M06-SX run on Mg3Cd2HgTe6 in Cm, +1.5% uniaxial strain along [100] finished: calculated min. direct gap = 1.920 eV
r2SCAN0 run on SrBr₂ in R-3m finished: calculated min. direct gap = 6.503 eV
LDA run on C₄H₆N₂O₄ in P-1, under an applied pressure of 3 GPa finished: calculated min. direct gap = 2.933 eV
PBE0 run on Hg₃ZnBeTe₅ in Pm, biaxial ε_∥ = -3%, (001) plane finished: calculated min. direct gap = 1.331 eV
r2SCANh run on ordered In₀.₅Ga₀.₅P in P3m1, biaxial ε_∥ = +3%, (0001) plane finished: calculated min. direct gap = 1.050 eV; vs experimental value: unstrained In0.5Ga0.5P (alloy, F-43m): band gap = 1.9 eV (295 K)
HSE06 run on HgPb₂S₃ in Immm finished: calculated min. direct gap = 1.627 eV
M08-HX run on ordered RbTe₀.₇₅Se₀.₂₅ in Pm, biaxial ε_∥ = -1.5%, (001) plane finished: calculated min. direct gap = 3.918 eV
HSE06@PBE run on rock-salt RbF, +1% [001] uniaxial strain finished: calculated min. direct gap = 7.921 eV; vs experimental value: unstrained RbF (rock salt, Fm-3m): band gap = 10.3 eV (mostly low-temperature values)
GW (G0W0@PBE) run on γ-CuBr in F-43m finished: calculated min. direct gap = 1.025 eV; vs experimental value: band gap = 3.1 eV (zincblende, low-temperature data where available)
HSE06 run on Ga₂GeO₅ in C2/c finished: calculated min. direct gap = 3.480 eV
DD-RSH-CAM run on RbBrI₆ in R-3m, in the KBrI₆ lattice finished: calculated min. direct gap = 2.553 eV
HSE06+D3 run on MoW₂Se₆ in P-6m2, biaxial ε_∥ = +1.5%, (0001) plane finished: calculated min. direct gap = 1.588 eV, harmonic mean of the directional hole effective masses = 0.803 m0, E_strain = 6.636 meV atom⁻¹, mean in-plane normal stress in the tension-positive convention = 3.416 GPa
evGW@r2SCAN run on C₁₁H₁₇NO₃ in P1 finished: calculated min. direct gap = 8.584 eV
r2SCAN run on PbN₃Br in P2₁/m finished: calculated min. direct gap = 3.309 eV
r2SCANh run on BaLaCuS2Se in Cmcm finished: calculated min. direct gap = 2.296 eV
HSE06 run on CdBiAsO5 in P-1, +1.5% biaxial strain in the (001) plane finished: calculated min. direct gap = 4.589 eV
vdW-DF2 run on H5PCl2 in Imm2 finished: calculated min. direct gap = 4.627 eV
HSE06 run on CdRb₂GeSe₄ in I-4, +3% shear, axes [100] and [001] finished: calculated min. direct gap = 2.495 eV, harmonic mean of the directional hole effective masses = 0.860 m0, E_strain = 0.970 meV atom⁻¹, stress in shear = 0.309 GPa
HSE06 run on Zn₂SnMg₂Te₅ in I-4m2 finished: calculated min. direct gap = 1.843 eV
HISS run on C₆Cl₂N₂S₄ in P2₁/c finished: calculated min. direct gap = 1.612 eV
HSE06 run on K2ScTlBr6 in R3 finished: calculated min. direct gap = 4.218 eV
HSE06@PBE run on Ga₂InTeSe₂, isolated sheet, +1% in-plane uniaxial strain perpendicular to the shortest lattice vector finished: calculated min. direct gap = 1.824 eV
HSE06 run on PbPdBr₆ in R-3m finished: calculated min. direct gap = 0.877 eV
HSE06 run on SrGeF6 in R-3 finished: calculated min. direct gap = 8.740 eV